First-principles data

TiCs2Se3 (Cmcm, #63) | HSEsol | calculated band gap: 1.73 eV
Zn4KP3 (R-3m, #166) | LAK | volume: 20.6 Å³ per atom [lab value: volume 20.19 Å³/atom (200 K, diffraction)]
GaCaLiN2 (P2_1/c, #14) | r2SCAN+rVV10 | energy of formation: -0.92 eV per atom
Na3PSe2S2 (P21212), gap: G0W0, wavelength: 365, thickness: 500 | G0W0 from r2SCAN | calculated band gap by G0W0 to which the spectrum is moved: 3.58 eV
Au2LaGe2 (I4/mmm, #139), spin-paired calculation | DFT (r2SCAN) | bulk modulus: 100 GPa
PbBrCl (Pnma, #62) | DFT (r2SCAN) | electronic permittivity by r2SCAN: 5.43
BeLi2H4 (Fd-3m, #227) | DFT (PBE) | net moment: 0.00 μB per atom
Li2MnS2 (I212121) | DFT (PBEsol) | largest atomic moment: 3.74 μB | magnetisation: 0.00 T | lead of parallel spins over the best other order: -265 meV per magnetic atom
InGe2I4Cl (Fmm2) | hybrid DFT (HSE06) | calculated least direct gap: 1.68 eV
Nb2Gd3B10 (P6/mmm, #191) | DFT (PBE) | largest atomic moment: 6.91 μB | magnetisation: 0.00 T | size of the spin polarisation at Fermi level: 0.0 % | lead of parallel spins over the best other order: -3 meV per magnetic atom
LiGe2N3 (Cmc2_1, #36) | DFT (PBE) | net moment: 0.00 μB per atom
Ta5GeC4 (R3m) | DFT (r2SCAN) | net moment: 0.00 μB per atom
P2Br7Cl11 (P1) | r2SCAN+D4 | volume: 32.3 Å³ per atom
MnO(SeO4) (C2/c) | r2SCAN+U | density: 4.23 g/cm³ | energy above competing phases: 108 meV/atom
BaLaMgTaO6 (P21/m) | hybrid DFT (HSE06) | calculated least direct gap: 5.67 eV
Cd2MgCa6 (Immm, #71) | DFT (r2SCAN) | density: 2.60 g/cm³ | energy above competing phases: 20 meV/atom | cohesive energy: 1.99 eV/atom | states at Fermi level: 0.97 per eV per atom
Li3Sr2CaAs3 (P-6m2) | DFT (r2SCAN) | shear modulus: 29.4 GPa | Young's modulus: 72 GPa
KMnCrSe2 (P42/mmc) | DFT (r2SCAN) | volume: 23.8 Å³ per atom
Al2Ti2ZrHf (P-6m2, #187) | DFT (r2SCAN) | calculated band gap: 0.00 eV
HgCsOBr (Cmcm, #63) | r2SCAN+rVV10 | net moment: 0.00 μB per atom
Ni3Ba4C18 (P-3m1, #164) | r2SCAN+rVV10 | volume: 13.4 Å³ per atom
NbB2 (P6_3/mmc, #194) | DFT (r2SCAN) | energy of formation: -0.26 eV per atom [lab value: NbB2 (hexagonal, P6/mmm): formation enthalpy -246.9 kJ/mol]
Cr8O21 (P-1, #2), element: Li | r2SCAN+U | calculated band gap once filled with Li: 0.39 eV
InTl2NaF6 (P-3m1, #164) | PBE0 | volume: 24.0 Å³ per atom
Gd2LiNaO4 (P2_1, #4) | DFT (r2SCAN) | net moment: 0.00 μB per atom
MnSrTeO6 (P312, #149) | r2SCAN+rVV10 | volume: 13.3 Å³ per atom
Fe3MnY2 (R-3m, #166) | DFT (r2SCAN) | energy of formation: 0.07 eV per atom
CdO (F-43m, #216) | r2SCAN+rVV10 | density: 6.61 g/cm³ | energy above competing phases: 131 meV/atom | cohesive energy: 3.27 eV/atom [lab value: CdO (cubic, Fm-3m): density 8150 kg/m³ (298 K), cohesive energy 3.1916 eV per atom (0 K)]
CdS2O7 (P-1, #2) | DFT (r2SCAN) | volume: 16.1 Å³ per atom
Os2PbO6 (P-1, #2) | DFT (r2SCAN) | density: 10.34 g/cm³ | cohesive energy: 5.20 eV/atom
Pb2S4O10 (C2, #5) | DFT (PBE) | volume: 16.8 Å³ per atom
AlCuCs2Cl6 (I-42m, #121) | DFT (PBE) | energy of formation: -1.59 eV per atom